First-principles data

formula & symmetry & case & method & remark & result & measured \\
\hline
ZrCoSi$_{2}$ & Pmn2$_{1}$, orthorhombic & - & DFT (PBE) & - & density of states within about 0.2 eV of the Fermi energy 0.455 states/eV per atom & - \\
Co$_{7}$Hf$_{4}$Ge$_{6}$ & Im$\bar{3}$m, cubic & -0.75% biaxial strain in the (110) plane & DFT (PBE) & - & density of states within about 0.4 eV of the Fermi energy 0.469 states/eV per atom; strain energy 2.156 meV/atom & - \\
lanthanum scandate (LaScO$_{3}$) & P3m1, trigonal & - & MACE-MPA-0 (machine-learned potential) & without LO-TO splitting & highest-frequency Γ mode without LO–TO splitting 560 1/cm & - \\
K3NaSe2O6 & P-3 & - & r2SCAN meta-GGA & - & cell volume per atom 17 Å3/atom & - \\
TaBiBa$_{2}$O$_{6}$ & Amm2, orthorhombic & started as Cm & MACE-MPA-0+D3(BJ) (machine-learned potential) & - & ΔE$_{f}$ -2.7 eV atom⁻¹ & - \\
Al$_{4}$Mo$_{6}$Nb$_{5}$Ta & C2, monoclinic & +2.4% biaxial strain in the (001) plane, other dimensions held & DFT (PBE) & - & strain energy 24.50 meV/atom; average in-plane stress (tensile positive) 9.807 GPa & - \\
Al$_{2}$Ga$_{4}$SbPAs$_{4}$ & C2, monoclinic & -1% biaxial strain in the (001) plane & GLLB-SC & - & computed energy band gap 1.2 eV & - \\
Co$_{3}$Ru$_{3}$MoNb & Pm, monoclinic & - & DFT (PBE) & - & ΔE$_{f}$ -0.1 eV atom⁻¹ & - \\
TaV3O8 & Pmmm & - & DFT (PBE) & - & density of states within about 0.4 eV of the Fermi energy 0.542 states/eV per atom; DOS spin polarization near E$_{F}$ 93.78 %; highest spin moment of any atom 1.373 Bohr magnetons & - \\
AlInY$_{6}$N$_{8}$ & C2/m, monoclinic & - & B3LYP+D3(BJ) & - & computed energy band gap 2.2 eV & - \\
orthorhombic iron tetraboride & - & - & WC & - & cell volume per atom 7 Å3/atom & volume 7.28 Å³/atom (diffraction) \\
ScLuO3 & C2/m & - & DFT (PBE) & - & effective mass of electrons 1.25 m_0 & - \\